Calculated properties

Al<sub>0.75</sub>Sc<sub>0.25</sub>N (wurtzite), Y content 4.17% of cation sites, stress-free, one quasi-random Al34Sc12Y2N48 cell, uniform polarization reversal through the layered hexagonal structure by r2SCAN meta-GGA (remark: the same calculation in r2SCAN+rVV10 missed its lab check; real films switch at far lower fields) → forward-switching intrinsic E<sub>c</sub>, from the steepest gradient of the energy–polarization path 19.0 MV/cm, intrinsic coercive field from max. dE/dP along the path, backward switching 18.2 MV/cm
amorphous Ga2O3, O atom (bonded to 3 Ga; 2.59 Å from the defect) at an O vacancy holding two H (charge 0; as two H on metals; the missing O was bonded to 3 Ga; nearest metals Ga at 1.6 Å, Ga at 1.8 Å, Ga at 2.7 Å, Ga at 2.8 Å and Ga at 3.4 Å) by r2SCAN meta-GGA (remark: not checked against measurements; a learned potential made the glass; with the core hole its sign may differ) → O 1s binding energy shift in the initial-state approximation, relative to the O mean in the pristine film -0.19 eV, O 1s binding energy shift in the initial-state approximation, relative to the same atom without the defect -0.21 eV
α-quartz silica, Fe<sub>i</sub> defect, net spin 3 μB at charge -1 and 2 μB at charge -2, in a metastable form at charge -2 by r2SCAN meta-GGA (remark: one vibration describes it poorly; such values missed their lab check) → Huang–Rhys factor on the q = -1 potential energy surface, starting from the q = -2 structure 31, effective vibrational energy ħΩ of the charge -1 state along the -1/-2 configuration coordinate 29 meV, effective vibrational energy ħΩ of the charge -2 state along the -1/-2 configuration coordinate 28 meV, emission bandwidth at 0 K for hole capture by a center of charge -2 0.50 eV
rhodium silicide (Pnma) by rev-vdW-DF2 → volume per atom 14 Å3/atom [expt.: RhSi (P21/c): volume 13.04 Å³/atom (diffraction)]
polar Pca2₁ phase of Hf<sub>0.5</sub>Zr<sub>0.5</sub>O<sub>2</sub> with 12.5 cat.% Gd and 12.5 cat.% Nb, stress-free, one quasi-random Hf12Zr12Gd4Nb4O64 cell by DFT-LDA (remark: not checked against measurements) → cell length a 5.216 Å, lattice parameter b 5.026 Å, lattice parameter c 5.045 Å
homogeneous gas reaction in which MoOF<sub>4</sub> and SiH<sub>2</sub>Cl<sub>2</sub> swap ligands to yield MoH(O)F<sub>3</sub> and SiHCl<sub>2</sub>F by PW6B95-D3(BJ)//ωB97X-D3(BJ) (remark: not checked against measurements) → Δ<sub>r</sub>H(298 K) -31.7 kJ mol⁻¹
polar Pca2₁ orthorhombic HfO<sub>2</sub>, clamped to the polar phase's (011) plane at -1% biaxial strain, in its own lowest orientation by GGA-PBEsol (remark: not checked against measurements) → minimum pseudocubic lattice parameter 5.019 Å, intermediate pseudocubic lattice constant 5.036 Å, largest of the three pseudocubic cell lengths 5.176 Å
hexagonal AlN (layered, basal planes fixed flat) with site occupancies of 8.33% Mg (cation) and 8.33% O (anion), stress-free, one quasi-random Al44Mg4N44O4 cell by HSE06 on r2SCAN+rVV10 geometries (remark: not checked against measurements) → energy relative to the wurtzite-type (B4) structure 179.3 meV per formula unit
a-In–Ga–Zn–O with cation ratio In:Ga:Zn = 5:1:3, hydroxyl's H at interstitial H (charge -1; with two electrons trapped on metals) by HSE06 on r2SCAN geometries (remark: such values missed their lab check, which had only other elements; a learned potential made the glass; most sites may ionize in a larger cell; some sites aren't minima in HSE06; most sites include a lasting rearrangement of the glass; most sites are probably less stable than at charge +1) → site-averaged ²H NMR quadrupolar coupling magnitude C_Q (16 sites) 0.202 MHz, smallest absolute ²H quadrupole coupling constant C_Q among 16 sites 0.064 MHz, largest absolute ²H quadrupole coupling constant C_Q among 16 sites 0.277 MHz, standard deviation (1σ) of the magnitude of the ²H quadrupolar coupling constant C_Q over 16 sites 0.055 MHz, mean abs(C_Q) for ²H over the 6 sites whose O is coordinated to 2 In + 1 Zn 0.211 MHz, size of the quadrupole coupling C_Q of ²H (mean over the 3 sites where its O is bonded to 3 In) 0.227 MHz
α-aluminum oxide (R-3c), F<sub>O</sub>–V<sub>O</sub> complex, charge 0, spin 1/2, about C1 symmetry, nucleus: Al with 3 O at 1.87 to 2.05 Å, with the most spin by HSE06 hybrid DFT → quadrupole coupling constant C<sub>Q</sub>(²⁷Al) -12.5 MHz, EFG asymmetry parameter η 0.88, spin density integrated over the atom's Voronoi cell 0.249 electrons, s-orbital spin population in the atom's PAW sphere 0.012 electrons, p-projected spin magnetization within the atom's PAW sphere 0.080 electrons, integrated d spin density inside the atomic PAW sphere 0.022 electrons
a single Fe adatom on bare TiN(100) by transition-state theory on r2SCAN+rVV10 (remark: this method missed its lab check on barriers) → single-path hopping rate in the most favorable direction at 25 °C 230 s⁻¹, single-path hopping rate in the most favorable direction at 100 °C 24000 s⁻¹, single-path hopping rate in the most favorable direction at 250 °C 4.5e+06 s⁻¹, single-path hopping rate in the most favorable direction at 400 °C 8.4e+07 s⁻¹
a free-standing (111) film of 5 cation layers cut from monoclinic (P21/c) ZrO2, with 4 × (O replaced by NH) on each face per 49 Å² cell by r2SCAN+rVV10 (remark: not checked against measurements) → surface stress along the 7.33 Å cell edge (tensile positive) 3.26 N/m, τ<sub>⊥</sub> (surface stress normal to the 7.33 Å cell edge, tension positive) 1.23 N/m, shear surface stress abs(f<sub>12</sub>) (axis 1 along the 7.33 Å lattice vector) 0.82 N/m
clean Si(111)-(2×2) adatom reconstruction, neutral C atom on Si's site, 1.54 nm² cell by RPBE//r2SCAN+rVV10 (remark: r2SCAN+rVV10 missed its lab check) → segregation energy from the sixth atomic layer to an adatom's place (negative if favourable) 1.35 eV, segregation energy from the sixth atomic layer to the top atomic layer (a site that bears an adatom) (negative if favourable) 0.76 eV, segregation energy from the sixth atomic layer to the top atomic layer (a threefold site) (negative if favourable) -0.56 eV, segregation energy from the 6th to the 2nd atomic layer, negative if favorable -0.21 eV, E(layer 3) − E(layer 6) -0.26 eV
one Ru adatom at the A step of Rh(111), the step with a square microfacet by transition-state theory on PBEsol (remark: the same calculation in r2SCAN+rVV10 missed its lab check on barriers; functionals disagree on its spin) → terrace site-to-site jump frequency per path at 25 °C 6.9e+07 s⁻¹, terrace site-to-site jump frequency per path at 100 °C 6.2e+08 s⁻¹, terrace site-to-site jump frequency per path at 250 °C 7.7e+09 s⁻¹, terrace site-to-site jump frequency per path at 400 °C 3.1e+10 s⁻¹
MoCl<sub>5</sub>* dissociation to MoCl<sub>4</sub>* + Cl* over Si-precovered, Si-terminated tetragonal MoSi<sub>2</sub>(112) (16.9 adatoms/nm²), 1.24 nm² cell by harmonic transition-state theory on optB88-vdW//rev-vdW-DF2 (remark: the same calculation in rev-vdW-DF2 missed its lab check on clean surfaces' barriers; the layer has a lower arrangement that the search missed; the surface itself rearranges; counts from the reactant's rearranged layer; the top may be too high, as its layer is in a higher form than the reactant's; may be too fast, as any rise to the separated fragments isn't counted) → base-10 logarithm of the reactive sticking coefficient at 300 °C 0.0
BHF(a) → BH(a) + F(a) on the Mo(110) facet by harmonic transition-state theory on rev-vdW-DF2 (remark: this method missed its lab check on barriers) → log10 k<sub>fwd</sub> (s⁻¹) at 200 °C 0.6, log10 k<sub>fwd</sub> (s⁻¹) at 300 °C 2.7, log10 k<sub>fwd</sub> (s⁻¹) at 400 °C 4.2, log10 of the reverse rate coefficient in s⁻¹ per surface site at 300 °C, for unit coverages of the reacting species 4.0
gas-phase reaction [Hf(SH)4]2 → 2 Hf(SH)4 by ωB97M(2)//PBE0-D3(BJ) (remark: not checked against measurements) → dissociation enthalpy (T = 298 K) 151.9 kJ mol⁻¹
the reaction CH3NCH2* → CH2NCH2* + H* on Hf/N-terminated HfN(100) by harmonic transition-state theory on optB88-vdW//rev-vdW-DF2 (remark: the same calculation in rev-vdW-DF2 missed its lab check on barriers; the program warned about an electronic state) → log10 k<sub>fwd</sub> (s⁻¹) at 200 °C 7.7, log10 k<sub>fwd</sub> (s⁻¹) at 300 °C 8.5, log10 k<sub>fwd</sub> (s⁻¹) at 400 °C 9.1, log10 of the reverse rate coefficient in s⁻¹ per surface site at 300 °C, for unit coverages of the reacting species 10.0, base-10 logarithm of the reactive sticking coefficient at 300 °C 0.0
atomic F adsorbed on Si-terminated C54-TiSi2(111) by r2SCAN+rVV10//rev-vdW-DF2 (remark: the same calculation in rev-vdW-DF2 missed its lab check on binding energies) → Gibbs adsorption energy within the harmonic approximation at 200 °C and 10 Pa -3.85 eV, Gibbs adsorption energy within the harmonic approximation at 300 °C and 10 Pa -3.65 eV, Gibbs adsorption energy within the harmonic approximation at 400 °C and 10 Pa -3.44 eV
monoclinic P21/c Hf<sub>0.5</sub>Zr<sub>0.5</sub>O<sub>2</sub> with 6.25% Y substitution on the cation sublattice and, on the O sublattice, 1.56% charge-compensating plus 3.12% uncompensated vacancies, stress-free, one quasi-random Hf15Zr15Y2O61 cell by HSE06 on r2SCAN+rVV10 geometries (remark: not checked against measurements; a structure wasn't relaxed in its final electronic state; an electronic state is unsure) → ΔE relative to the polar Pca2_1 phase -45.7 meV per formula unit
free-standing wz-ZnO(11-20) (bulk space group P6_3mc, thickness of 11 cation layers), bare by LDA on r2SCAN+rVV10 geometries (remark: not checked against measurements) → surface energy γ (mean of both faces) 1.2 J m⁻², energy difference ΔE relative to the bulk P63mc wurtzite polymorph 201.2 meV per cation, absolute vacuum-level difference between the two surfaces 0.00 eV
homogeneous gas reaction in which GaF<sub>3</sub> and SiH<sub>2</sub>Cl<sub>2</sub> swap ligands to yield GaHF<sub>2</sub> and SiHCl<sub>2</sub>F by transition-state theory with Eckart tunneling on r2SCAN-D4//ωB97X-D3(BJ) (remark: not checked against measurements) → log10 of the high-pressure-limit rate constant (cm³ molecule⁻¹ s⁻¹) at 100 °C -14.1, log10 of the high-pressure-limit rate constant (cm³ molecule⁻¹ s⁻¹) at 200 °C -14.2, log10 of the high-pressure-limit rate constant (cm³ molecule⁻¹ s⁻¹) at 300 °C -14.2, log10 of the high-pressure-limit rate constant (cm³ molecule⁻¹ s⁻¹) at 400 °C -14.2
a-In–Ga–Zn–O with cation ratio In:Ga:Zn = 1:1:4, Zn atom (bonded to 3 O and 1 H; to 4 O without the defect; 1.74 Å from the defect) at an O vacancy holding one H (charge +1; as H on metal; the missing O was bonded to 1 Ga and 2 Zn; nearest metals Zn at 1.9 Å, Ga at 1.9 Å, Zn at 2.3 Å, Zn at 3.5 Å and In at 3.6 Å) by r2SCAN meta-GGA (remark: not checked against measurements; a learned potential made the glass; without the cell's charged background, about 0.2 eV higher per unit of positive charge; with the core hole its sign may differ) → Zn 1s binding energy shift in the initial-state approximation, relative to the Zn mean in the pristine film 0.77 eV, Zn 1s binding energy shift in the initial-state approximation, relative to the same atom without the defect 1.08 eV
MoI<sub>2</sub>* + H* → MoI* + HI* on the Mo/N-terminated β-Mo<sub>2</sub>N(001) surface by r2SCAN+rVV10//rev-vdW-DF2 (remark: this method puts whole depositions too far uphill; the program warned about an electronic state) → reaction energy with each species adsorbed separately 2.45 eV